Simulation summary

MACE-MPA-0 (machine-learned potential) run on orthorhombic ordered ZrMo0.5W0.5Si4 (C222) (remark: without LO-TO splitting) finished: top zone-centre optical mode = 371 cm-1
LDA run on BAs (P63/mmc) finished: V/N = 17.6 Å³ per atom [measured: BAs (F-43m): volume 13.63 Å³/atom (diffraction)]
GGA-PBE run on cubic tungsten(VI) oxide (Pm-3m) finished: incompressibility = 232 GPa [measured: WO3 (P21/c): bulk modulus 27 GPa]
PET-OMat-S (machine-learned potential) run on anti-NiAs-type niobium mononitride, relaxed from the NiAs structure type finished: relative energy E_rel (reference: P63/mmc structure) = 135.0 meV/atom
HSE06@PBE run on rhombohedral ordered PbZr0.5Hf0.5O3 (R3m) finished: theoretical minimum direct energy gap = 4.096 eV
PET-MAD-S 1.6 (machine-learned potential) run on hexagonal InBeAs (P63/mmc) finished: V/N = 21.2 Å³ per atom
r²SCAN run on cubic PbSi3C4 (P-43m) finished: hole effective mass (harmonic mean over directions) = 0.605 m0
r²SCAN run on pyrite-type magnesium ditelluride, (111) biaxial strain, ε = -1.5% finished: V/N = 28.9 Å³ per atom [measured: unstrained MgTe2 (Pa-3): volume 28.89 Å³/atom (diffraction)]
HSE06@PBE run on beta-Ga2Se3 (Cc), -0.75% biaxial strain in the (001) plane finished: theoretical minimum direct energy gap = 1.975 eV [measured: unstrained Ga2Se3 (Cc): band gap 2.28 eV (optical absorption edge)]
r²SCAN run on orthorhombic Ni2AgIn3 (Cmmm) finished: ΔH_f = -0.14 eV atom⁻¹
GGA-PBE run on monoclinic LiBaB3S6 (Cc), (001) biaxial strain, ε = +3% (remark: doubtful) finished: hole effective mass (harmonic mean over directions) = 1.735 m0
GGA-PBEsol run on orthorhombic Ba2ScTaO6 (Pmm2) (remark: without LO-TO splitting) finished: top zone-centre optical mode = 750 cm-1
WC run on trigonal LaY2ScO6 (P3m1) finished: theoretical minimum direct energy gap = 3.713 eV
GGA-PBE run on cubic Lu6AuCd (Pm-3), at 6 GPa finished: unit-cell parameter a = 5.736 angstrom, density = 11.96 g cm⁻³, average nearest-neighbour interatomic distance = 2.937 angstrom, minimum distance from Lu to its nearest neighbors = 2.847 angstrom, d_max from Lu to its first coordination shell = 3.512 angstrom, volume change = -8.760 %
GGA-PBEsol run on cubic BaCuGaH6 (F-43m), using the BaCuAlH6 cell parameters finished: average nearest-neighbour interatomic distance = 1.914 angstrom
GGA-PBE run on orthorhombic ordered Ba0.5Sr0.5RuO3 (Amm2), uniaxially strained by +0.5% along [100] finished: d_max from O to its first coordination shell = 2.070 angstrom, mean strain normal to the load axis = -0.162 %
MACE-MPA-0 (machine-learned potential) run on RhCuAl4 (P4/mmm) finished: lowest Γ-point phonon frequency excluding acoustic modes (imaginary reported as negative) = 97.25 cm-1
SevenNet-l3i5 (machine-learned potential) run on orthorhombic TiVC2 (Imma) finished: polycrystalline transverse sound velocity = 5.445 km s⁻¹, θ_D^el = 846.7 K
GGA-PBEsol run on rhombohedral CaCo4O8 (R-3m) finished: max. atomic spin moment m_s = 0.413 μB
PET-MAD-S 1.6 (machine-learned potential) run on orthorhombic Y2ZrNb (Pmm2) (remark: doubtful: it relaxed to a cell whose proportions differ from the given one's by over 8%) finished: V/N = 25.8 Å³ per atom
GGA-PBE run on monoclinic V9Ga8Al4 (C2/m) finished: magnetic moment = 0.00 μB/atom
r²SCAN run on trigonal Al3P2Sb (P3m1) finished: θ_D^el = 430.8 K
GFN1-xTB (tight binding) run on trigonal ordered Sn0.375Si0.625 (P3m1) finished: G_VRH = 24.99 GPa, Hill-averaged Young's modulus = 66.57 GPa, elastic constant C11 = 96.96 GPa, elastic constant C12 = 43.62 GPa, elastic constant C13 = 46.81 GPa, elastic constant C33 = 132.1 GPa
GGA-PBEsol run on trigonal AuScSe2 (P3m1) finished: V/N = 24.5 Å³ per atom
LDA run on wurtzite zinc sulphide (P63mc) finished: theoretical bandgap = 2.12 eV [measured: band gap 3.91 eV (2H, 2 K, gap at Gamma)]
PET-OMat-S (machine-learned potential) run on MnIr6Ni5 (P4/mmm) finished: G_VRH = 130.0 GPa, Hill-averaged Young's modulus = 332.6 GPa, elastic constant C11 = 437.8 GPa, elastic constant C12 = 134.5 GPa, elastic constant C13 = 197.1 GPa, elastic constant C33 = 328.9 GPa
GGA-PBE run on hexagonal Ag3Cd (P63/mmc), uniaxially strained by -1.5% along [0001] finished: D(E) averaged from about 0.2 eV below to about 0.2 eV above E_F = 0.221 states/eV per atom, total energy per atom referenced to zero strain = 1.920 meV/atom, uniaxial tensile stress (negative in compression) = -1.985 GPa
PBE+D2 run on rhombohedral VNbCN (R3m), (0001) biaxial strain, ε = -2.4% finished: theoretical bandgap = 0.00 eV
r²SCAN run on Zn2SSe (Cm), -1% biaxial strain in the (100) plane finished: theoretical minimum direct energy gap = 2.273 eV
PET-OMAD-S (machine-learned potential) run on trigonal ordered Cd0.25Zn0.75S0.875Se0.125 (P3m1) finished: lowest Γ-point phonon frequency excluding acoustic modes (imaginary reported as negative) = 25.29 cm-1
GFN1-xTB (tight binding) run on monoclinic Ge5Si7 (Cm), ε_biax = +1% in the (001) plane, all other strains zero finished: theoretical bandgap = 0.32 eV
GGA-PBEsol run on hexagonal LiFeN (P63mc), uniaxially strained by -0.75% along [0001] finished: mean strain normal to the load axis = 0.063 %